1. Ba2LaRuO6 in R-3, +2% uniaxial strain along [11-20], other dimensions held: mTASK (remark: not the ground state) magnetic moment 0.3 Bohr magnetons per atom
2. Ag8Al in I4/mmm: EAM (force field) elastic stiffness c44 44.54 GPa, Poisson's ratio from the Hill-averaged bulk and shear moduli 0.364, aggregate compressional wave velocity V_P 3.801 km/s, v_t (polycrystal) 1.756 km/s, θ_D from elastic constants 229.1 K
3. CaZr2TeO8 in Cmmm, -1.5% biaxial strain in the (001) plane: HSEsol calculated E_g (direct) 4.675 eV, energy relative to the unstrained structure 6.118 meV per atom, average in-plane stress (tensile positive) -5.321 GPa
4. Heusler alloy TiRu₂Ge, shear strain of +5.4% between the [110] and [001] directions: rev-vdW-DF2 (remark: without LO-TO splitting) highest Γ-point phonon frequency 252 cm-1
5. Ga9NAs8 in P31m: r²SCAN (remark: without LO-TO splitting) highest Γ-point phonon frequency 473 cm-1
6. Mo3Ge2Sn in P3m1: HSE06 (remark: doubtful: it includes the strain energy of another functional's geometry) ΔE_f 0.6 eV/atom
7. SrIn2H2 in P-3m1: PET-OMAD-S (machine-learned potential) bulk modulus B_0 39 GPa
8. FeSi-type ruthenium monosilicide, uniaxial strain ε = +3% along [001]: TASK (remark: doubtful: the gap is so narrow that the bands may be crossed or inverted) calculated E_g (direct) 0.403 eV; vs measured: unstrained RuSi (P213): band gap 0.26 eV (electrical transport)
9. Mg4Se3O in Pm-3m: PBEsol volume 18 Å3/atom
10. tetragonal Ca₂Ag₃La in P4/mmm, No. 123: r²SCAN volume 26 Å3/atom
11. hexagonal RbAlSi in P-6m2, No. 187: PET-MAD-S 1.6 (machine-learned potential) bulk modulus B_0 36 GPa
12. monoclinic hafnium molybdate in C2/c, No. 15, (001) plane strained biaxially by -1%: PET-OMAD-S (machine-learned potential) volume 13 Å3/atom
13. orthorhombic Al₂GaBAs₄ in Pmm2, No. 25: PBEsol+D4 bulk modulus B_0 84 GPa
14. orthorhombic barium magnesium fluoride in Cmc2₁, No. 36: PBEsol volume 14 Å3/atom; vs measured: volume 14.50 Å³/atom (200 K, diffraction)
15. rhombohedral MgHg₄Se₂Te₃ in R3m, No. 160: PBEsol volume 32 Å3/atom
16. RhPtCu2Te8 in C2/m: HSE06 calculated bandgap energy 0.0 eV
17. BaSnO3 in C2/m: HSE06 calculated E_g (direct) 3.971 eV; vs measured: BaSnO3 (cubic perovskite, Pm-3m): smallest direct gap 3.57 eV (single crystal, 300 K, STEM-EELS)
18. hexagonal Ti₂CP in P6₃/mmc, No. 194: r²SCAN ρ_ph(300 K) in the ab plane 27.46 micro-ohm cm, phonon resistivity ρ_ph parallel to c at T = 300 K 44.24 micro-ohm cm, electron-phonon mass enhancement parameter λ 0.538, electron MFP at 300 K 3.752 nm
19. rhombohedral Pb₃Sn₂Se₄Te in R3m, No. 160, shear strain of +6.75% between the [0001] and [1-100] directions: HISS (remark: doubtful: the cells may differ in a second way, such as a distortion that only some of them made, so their differences needn't come from the stated change) energy relative to the unstrained structure 11.86 meV per atom, tangential stress 2.384 GPa
20. orthorhombic Sr₃GeO₄ in Amm2, No. 38: PBEsol volume 16 Å3/atom
21. monoclinic Ba₆SSe₃Te₂ in C2/m, No. 12: PBEsol static dielectric constant ε_0 15
22. hexagonal dinickel germanide in P6₃/mmc, No. 194, +1% (11-20) biaxial strain, out-of-plane dimension fixed: PET-OMat-S (machine-learned potential) lowest ω_opt(Γ) (< 0 if imaginary) 86.43 cm-1
23. tetragonal ScAl₄P₅ in I-4, No. 82: evGW0@r²SCAN calculated bandgap energy 2.6 eV
24. tetragonal Zr₂MoAg in P4/mmm, No. 123: PBEsol (remark: without LO-TO splitting) highest Γ-point phonon frequency 218 cm-1